First-principles data

formula; space group; system; method; remark; result; measured
WMoS4; -; sheet; PBE; -; average in-plane Young's modulus Y2D 136.0 N/m; -
tantalum diselenide (TaSe2); -; free-standing 2D crystal, uniaxial Δa/a0 = +3% at fixed transverse dimensions, with a the shortest lattice vector; r2SCAN; -; DOS within ~0.2 eV of EF 0.764 states/eV per atom; -
TiMoN2; P63/mmc; -; SevenNet-l3i5 (machine-learned potential); -; C44 56.55 GPa; -
CuPt-ordered In0.5Ga0.5Sb; R3m; (0001)-plane biaxial strain: -0.75%; PBE; -; mean atomic volume 32.9 Å^3/atom; -
IrCo3; Pmm2; -; PBEsol; -; "avg. Fermi velocity vF 2.886 10⁵ m/s; largest single-site spin moment (m_max) 1.830 Bohr magnetons"; -
C15 Ni2Y; -; -; LDA; -; mean atomic volume 14.2 Å^3/atom; volume = 15.04 Å³/atom (diffraction)
Li8S3O; Pm-3m; -; PBE; -; "unit-cell parameter a 5.459 Å; crystallographic density Dx 1.712 g/cm³; average nearest-neighbor distance 2.265 Å; minimum first-shell coordination distance d_min of S 2.418 Å; longest S bond length in the first coordination shell 2.418 Å"; -
Mo5RuAl2; P-4m2; +1.6% biaxial strain in (110), no Poisson relaxation; PBEsol; -; "average nearest-neighbor distance 2.536 Å; minimum first-shell coordination distance d_min of Al 2.740 Å; longest Al bond length in the first coordination shell 2.799 Å"; -
hcp palladium; P63/mmc; -; PBEsol; -; "crystallographic density Dx 12.11 g/cm³; average nearest-neighbor distance 2.718 Å; unit-cell parameter a 2.718 Å; cell parameter along the c axis 4.563 Å; average distance from the Pd site to its 12 nearest neighbors 2.744 Å"; Pd (Fm-3m): density = 12 g/cm³ (at STP)
TaNbSb2; Cc; -; PBEsol; -; ΔE vs. Pc order 0.166 meV/atom; -
MoSSe; P-6m2; +0.5% uniaxial strain along [0001]; SevenNet-l3i5+D3(BJ) (machine-learned potential); -; "E(ε) − E(0) 0.080 meV/atom; longitudinal stress in uniaxial tension (+) or compression (−) 0.264 GPa"; -
ordered AlAs0.8Sb0.2; I-4m2; (001)-plane biaxial strain: -1%; PBEsol; without LO-TO splitting; highest Γ-point phonon frequency 380 cm⁻¹; -
Sc5Al2N7; C2/m; -; PBEsol; -; formation energy from the elements -1.82 eV atom⁻¹; -
manganese thiochromite (MnCr2S4); C2/m; uniaxial [010] strain of +2.4%, laterally clamped; PW91+U; -; largest single-site spin moment (m_max) 4.371 Bohr magnetons; unstrained MnCr2S4 (Fd-3m): ordered moment = 4.7 μB (powder, for Mn, 4.2 K, neutron diffraction)
silver chromium disulfide (AgCrS2); R3m; +2% biaxial strain in (0001), no Poisson relaxation; HSEsol; -; magnetic moment 0.75 μ_B/atom; -
CdSnO2; P4mm; -; PBE+rVV10L; -; me* 0.40 m₀; -
SnSi2O6; C2/c; (100)-plane biaxial strain: +0.5%; rigid-ion Morse (force field); -; mean atomic volume 12.3 Å^3/atom; -
InBiOTe; P4/nmm; in the AgBiOTe lattice; PBEsol; -; "average nearest-neighbor distance 2.668 Å; average distance from the In site to its 8 nearest neighbors 3.010 Å"; -
ordered CuS0.5Se0.5; P3m1; ε_[11-20] = -0.5%, uniaxial; LDA; -; calculated VBM–CBM gap 0.00 eV; -
SRO (SrRuO3); Pm-3m; in the SrHfO3 lattice; PBE; -; "average nearest-neighbor distance 2.241 Å; average distance from the Ru site to its 6 nearest neighbors 2.069 Å"; -
Bi3SbSe3Te3; Cm; (001)-plane biaxial strain: +1%; HSE06@PBE; -; calculated smallest valence-to-conduction band gap at the same k-point 0.890 eV; -
Ba2ZrPbO6; P4/mmm; ε_[001] = +2%, uniaxial; r2SCAN; -; me* 0.21 m₀; -
Na3As-type sodium antimonide; -; ε_[1-100] = +2%, uniaxial; PBEsol; -; "unit-cell parameter a 5.374 Å; cell parameter along the c axis 9.424 Å; crystallographic density Dx 2.724 g/cm³; average nearest-neighbor distance 3.102 Å; minimum first-shell coordination distance d_min of Sb 3.072 Å; longest Sb bond length in the first coordination shell 3.535 Å"; "unstrained Na3Sb (Na3As type, P63/mmc): a = 5.355, c = 9.496 Å; unstrained Na3Sb (hexagonal, P63/mmc): density = 2.67 g/cm³ (calculated density)"
ordered Ge0.75Si0.25O2; Cmmm; -; PBEsol; without LO-TO splitting; highest Γ-point phonon frequency 845 cm⁻¹; -